First-principles data

[HISS] alpha-V2O5 in Pmmn, H substituting for O (1-fold site), 5% H (remark: doubtful): theoretical largest energy gap near the Fermi level = 3.272 eV [measured: undoped V2O5 (layered bulk V2O5, Pmmn): optical gap 2.35 eV (optical measurement from earlier literature)]